RPBE gives the (1 1 0) surface of AlAs (aluminum arsenide) (10.0 Å film) an ionization energy of 5.26 eV. Experiment gives AlAs (F-43m) an ionisation energy of 6 eV.

SevenNet-0+D3(BJ) (machine-learned potential) predicts that Rb4Al3GaO8 [P-4m2] (remark: doubtful: the cell and its end members may not have kept one structure) has an energy of mixing from RbAlO2 and RbGaO2 in the Fd-3m structure of -2.219 meV/atom.

r2SCAN meta-GGA gives C54 TiSi2 (0 0 1) [Fddd, orthorhombic] (17.0 Å film) a computed band gap of 0.00 eV. Experimentally, bulk TiSi2 (Fddd) has a band gap of 0 eV (a metal, no gap).

DFT (PBE) gives the (0001) surface of Fe4Co [R-3m] (12.3 Å film) a net moment of 2.44 μB/atom.

r2SCAN meta-GGA gives the (1 0 0) surface of Ti2VMoN2 (titanium vanadium molybdenum nitride) [Imm2, orthorhombic] (4.0 Å film) a computed band gap of 0.00 eV.

DFT (PBEsol) gives the (11-20) surface of FePdSi4 (iron palladium silicide) [R-3m, rhombohedral] (3.8 Å film) a net moment of 0.14 μB/atom.

DFT (PBEsol) gives N4 Te1 Zn3 [Pmn2_1, orthorhombic] a computed band gap of 0.37 eV.

MACE-MPA-0 (machine-learned potential) predicts that aluminum-site lead in CaAl2Si2 (calcium aluminum silicide) [P-3m1, trigonal] (1 in 12) has a substitution energy of 1.63 eV.

DFT (PBEsol) predicts that Fe2 Se3 Te1 [Pm, monoclinic] has an energy of formation of -0.38 eV/atom.

DFT (PBEsol) predicts that zinc-blende HfC (1 1 0) (7.1 Å film) has an electron affinity of 3.06 eV.

revPBE gives tellurium-site bismuth (10-fold site) in K5Te3 (potassium telluride) [P-1, triclinic] (1 in 12) (remark: doubtful: the moment doesn't fit the electron count, so bands are partly filled on this k-mesh) a net spin moment of the cell of 2 μB and a largest spin moment on one atom of 1.226 μB.

PET-OMat-S+D3(BJ) (machine-learned potential) gives tungsten-site scandium (site 4 of 4) in S7 Te1 W4 [P3m1, trigonal] (1 in 12) a substitution energy of -0.47 eV.

DFT (PBEsol) gives As1 Cl1 Fe1 (0 1 0) [Pmn2_1, orthorhombic] (22.9 Å film) (remark: doubtful) a surface energy of 1.80 J/m2.

DFT-LDA gives B1 In1 P2 (11-20) [P3m1, trigonal] (3.6 Å film) (remark: doubtful: it includes the strain energy of another functional's geometry) a surface energy of 0.28 J/m2.

DFT (PBE) predicts that L12 Ni3Ga (1 1 1) (4.1 Å film) has a density of states within about 0.2 eV of the Fermi level of 1.163 states/eV per atom, a spin polarisation near the Fermi level of -62.42 % and a largest spin moment on one atom of 0.427 μB.

r2SCAN meta-GGA predicts that magnesium-site indium (site 1 of 4) in Mg6CuSn intermetallic [Amm2, orthorhombic] (16.7% In) has a density of states within about 0.4 eV of the Fermi level of 0.355 states/eV per atom.

WC predicts that aluminum-site gallium in Re3Al intermetallic [Cmcm, orthorhombic] (1 in 6) has a density of states within about 0.4 eV of the Fermi level of 0.645 states/eV per atom.

r2SCAN+rVV10 predicts that Ni substituting for Ru in TaRuCoAl [P4mm] (1 in 8) has a density of states within about 0.4 eV of the Fermi level of 0.605 states/eV per atom.

DFT-LDA predicts that the (0 0 1) surface of HfZr2N3 (hafnium zirconium nitride) [I4/mmm, tetragonal] (6.9 Å film) has a work function of 2.51 eV.

DFT (PBE) predicts that CrSi2 (chromium silicide) [I4/mmm, tetragonal] has a lattice constant a of 3.081 Å and a lattice constant c of 7.528 Å.

DFT (PBE) predicts that nitrogen-site carbon (next to 1 Si) in N2 Si1 Zn1 [R3m, rhombohedral] (1 in 14) has a net spin moment of the cell of 0.984 μB and a largest spin moment on one atom of 0.199 μB.

revTPSS predicts that phenacite-type Ge3N4 (0001) (7.8 Å film) (remark: doubtful: it includes the strain energy of another functional's geometry) has a surface energy of 1.99 J/m2.

vdW-DF-C09 predicts that a neutral germanium monovacancy (site 1 of 3) in Ge3 Si5 [P3m1, trigonal] (32-atom cell) has a net spin moment of the cell of 0.022 μB and a largest spin moment on one atom of 0.013 μB.

r2SCAN meta-GGA gives the (0 0 1) surface of YB12 (yttrium boride) [Fm-3m, cubic] (3.7 Å film) (remark: doubtful: it includes the strain energy of another functional's geometry) a surface energy of 3.70 J/m2.

DFT (PBEsol) predicts that FeSi-type RuSi (0 0 1) [P2_13, cubic] (4.7 Å film) has a surface energy of 2.32 J/m2.

rSCAN predicts that wurtzite GaP (10-10) [P6_3mc, hexagonal] (13.4 Å film) (remark: doubtful: it includes the strain energy of another functional's geometry) has a surface energy of 0.78 J/m2. Experiment gives GaP (zinc-blende, F-43m) a surface energy of 1.9 J/m² ((110) face).

optB88-vdW predicts that Sc2AlInN4 (scandium aluminum indium nitride) [Cmmm, orthorhombic] has a mean electron mass of 0.27 m_e.

HSE06@PBE predicts that a 2D slab of Hg1 S3 Sb1 [P-1, triclinic] (1 layer) has a computed band gap of 2.17 eV.

RPBE predicts that a (001) slab of Ag (about 10 Å thick, with Ir for the outermost Ag) has a net moment of 0.51 μB/atom.

PET-OMAD-S (machine-learned potential) gives AlGa5As6 (aluminum gallium arsenide) [P31m, trigonal] a volume of 22.8 Å³/atom.

DFT (PBEsol) predicts that Al4 As1 P3 (0 1 0) [Cm, monoclinic] (3.9 Å film) has an ionization energy of 5.94 eV.

DFT (PBEsol) predicts that the (110) surface of Heusler MnNi2Sn [Fm-3m] (8.4 Å film) has a mean distance to the nearest neighbour of 2.503 Å, a distance between the film's outermost nuclei of 6.931 Å and a shortest distance between two atoms of 2.453 Å.